DFT results

| Compound | Symmetry | Functional | Volume [Å³ per atom] | observed |
|---|---|---|---|---|
| KReO4 | I41/a | r²SCAN | 16.9 | volume 16.92 Å³/atom (diffraction) |
| monoclinic Sr₂(CN₂)Cl₂ | No. 12 | r2SCAN+rVV10 | 20.8 | volume 20.98 Å³/atom (diffraction) |
| monoclinic Hg₂Zn₂TeSe₃ | No. 5 | r2SCAN+rVV10 | 26.8 | - |
| orthorhombic CuCrTeO₆ | No. 34 | r²SCAN | 10.3 | - |